First-principles data

formula, symmetry, case, functional, calculated maximum gap around the Fermi energy [eV], calculated ε(lowest unoccupied) − ε(highest occupied) [eV], lab value
TiS3 (titanium trisulfide), #11, "Hf dopant on a Ti site (HfTi), 1/8 substitution", LDA, 0.217, 0.217, undoped TiS3 (P21/m): band gap = 1.07 eV (optical absorption)